| crystal | space group | case | method | remark | result | experiment |
|---|---|---|---|---|---|---|
| O₆SiTi₂ | Cc, no. 9 | - | PBEsol | - | formation energy per atom -2.98 eV atom⁻¹ | - |
| In₂LaMgPd₄ | R-3m, no. 166 | Li incorporated on the Mg sublattice (LiMg), 1 in 4 | PET-MAD-S 1.6 (machine-learned potential) | - | substitutional energy 0.32 eV | - |
| CoFe₄Ni₃ | I4/mmm, no. 139 | Ag incorporated on the Ni sublattice (AgNi) (next to 2 Co, 8 Fe and 2 Ni), 1 in 12 | GAM | doubtful: it includes the strain energy of another functional's geometry | substitutional energy 1.62 eV | - |
| Hf2Zr4S3 | P-1 | - | r2SCAN | - | theoretical band gap E_g 0.00 eV | - |
| In₈SSe₇ | P3m1, no. 156 | neutral S-on-Se antisite defect (SSe) (site 7 of 7), 48-atom cell, from the pure elements | LDA | doubtful: it includes the strain energy of another functional's geometry | defect formation enthalpy ΔH_f -0.22 eV | - |
| C₅NTi₃V₃ | P4/mmm, no. 123 | neutral C vacancy defect (Va(C)) (site 1 of 3), 48-atom cell | r2SCAN | doubtful | D(E) averaged from about 0.4 eV below to about 0.4 eV above E_F 0.427 states/eV per atom; DOS spin polarization near E_F 1.45 %; M_tot per cell 0.555 μB; maximum atom-resolved spin moment 0.939 μB | - |
| C₂La₂N₄O | C2/c, no. 15 | P incorporated on the O sublattice (PO), 1 in 6 | vdW-DF-C09 | doubtful: it includes the strain energy of another functional's geometry | substitutional energy 7.75 eV | - |
| AlBiS₂ | P2/c, no. 13 | (110) face, 9.6 Å film | WC | - | electron affinity χ 4.50 eV | - |
| TaMo3Ge4Si4 | Pm | - | TM | - | D(E) averaged from about 0.4 eV below to about 0.4 eV above E_F 0.215 states/eV per atom | - |
| C₆Ca | P6₃/mmc, no. 194 | - | MS-B86bl | - | D(E) averaged from about 0.4 eV below to about 0.4 eV above E_F 0.189 states/eV per atom | - |
| CdHg₆S₈Zn | P-42m, no. 111 | neutral S vacancy defect (VS) (next to 3 Hg and 1 Zn), 32-atom cell, from the pure elements | PBEsol | - | defect formation enthalpy ΔH_f 1.63 eV | - |
| BaCu₃InS₄ | Ama2, no. 40 | Al incorporated on the In sublattice (AlIn), 1 in 4 | HSE06 | - | theoretical largest spacing between adjacent energy levels near the Fermi level 2.176 eV; theoretical HOMO-LUMO energy gap ΔE_HL 2.176 eV | undoped BaCu3InS4 (Ama2): band gap 2.02 eV (UV-vis diffuse reflectance) |
| Al₃As₂B₄InSb₆ | Cm, no. 8 | - | r²SCAN+rVV10 | - | average distance from In to its 4 nearest neighbors 2.614 Å; average distance from Al to its 4 nearest neighbors 2.551 Å | - |
| Rh₂Ru | I4/mmm, no. 139 | - | PBEsol | - | volume per atom 13.4 Å³/atom | - |
| CoGaMnTi | F-43m, no. 216 | neutral Ga-on-Ti antisite defect (GaTi), 32-atom cell, from the pure elements | vdW-DF2 | doubtful: it includes the strain energy of another functional's geometry | defect formation enthalpy ΔH_f 1.25 eV | - |
| B₂C₂Mg | Pnnm, no. 58 | (001) face, 5.5 Å film | PBEsol | - | surface energy σ 2.65 J m⁻² | - |
| LiMgBN2 | I-4m2 | neutral Mg vacancy, 45-atom cell | HSE06 | - | theoretical largest spacing between adjacent energy levels near the Fermi level 3.217 eV; theoretical HOMO-LUMO energy gap ΔE_HL 0.000 eV; M_tot per cell 2 μB; maximum atom-resolved spin moment 0.169 μB | - |
| AlCuF₆ | R-3, no. 148 | - | r2SCAN | - | maximum atom-resolved spin moment 1.205 μB | - |
| Al₅In₂P₃Sb₄ | Cm, no. 8 | neutral Al vacancy defect (VAl) (site 5 of 5), 42-atom cell | PBEsol | doubtful | M_tot per cell 0.333 μB; maximum atom-resolved spin moment 0.044 μB | - |
| Al₁₂Ga₃Zn | P4/mmm, no. 123 | neutral Al vacancy defect (VAl) (site 4 of 5), 32-atom cell | HSE06 | - | D(E) averaged from about 0.4 eV below to about 0.4 eV above E_F 0.358 states/eV per atom | - |
| Bi₅S₃SbTe₆ | - | neutral S vacancy defect (VS) (site 1 of 3) in a sheet, 30-atom cell, from the pure elements | LDA | doubtful: it includes the strain energy of another functional's geometry | defect formation enthalpy ΔH_f 1.67 eV | - |
| MnNiCu2 | I-4m2 | - | PBEsol | - | longitudinal acoustic velocity (polycrystalline average) 5.599 km s⁻¹; shear sound speed (polycrystalline) 2.965 km s⁻¹; Debye temperature from elastic constants 438.3 K | - |
| AgBa₂CuF₂Te₂ | P-4m2, no. 115 | - | r2SCAN | - | unit-cell parameter a 4.502 Å; lattice constant c 9.511 Å | - |
| AgGe₂La₂Pd | P-6m2, no. 187 | (11-20) face, 6.6 Å film | r2SCAN | - | average distance from each atom to its closest neighbor 2.711 Å; geometric slab thickness excluding atomic radii 4.838 Å; shortest interatomic distance 2.505 Å | - |
| Y4Ru3Ni | I4/mmm | (100) surface, 7.1 Å film | r2SCAN | - | theoretical band gap E_g 0.00 eV | - |
| Ir3Ni | - | (100) film, about 8 Å thick, with Pt for the outermost Ir | HSE06 | - | theoretical band gap E_g 0.00 eV | - |
| Ga₂In₃P₄Sb | Cm, no. 8 | (010) face, 4.1 Å film | r2SCAN | - | ionisation energy 5.55 eV | - |
| Hf2ZrRhAu2Al3 | Amm2 | neutral Hf-on-Al antisite (site 2 of 2), 36-atom cell | r2SCAN | - | mean radial displacement of the defect's first coordination shell (positive outward) 0.058 Å; maximum host-atom displacement 0.102 Å | - |
| AgCu₂InSe₄Ti | P-42m, no. 111 | - | PBEsol | doubtful | static dielectric constant κ 12.0 | - |
| Pd₅Te₂ | C2/m, no. 12 | (100) face, 12.4 Å film | HSE06 | doubtful: it includes the strain energy of another functional's geometry | surface energy σ 1.02 J m⁻² | - |
| Pb₄SbSe₂Sn₄Te₅ | R3m, no. 160 | middle pair | SCAN+rVV10 | - | theoretical HOMO-LUMO energy gap ΔE_HL 0.000 eV | - |
| MoCo3Si4 | R3 | - | PBEsol+DMFT | - | largest long-lived d-shell local moment in the paramagnetic state 0.188 μB; instantaneous d-shell moment (maximum over sites) 1.673 μB; mass enhancement m*/m 1.312 | - |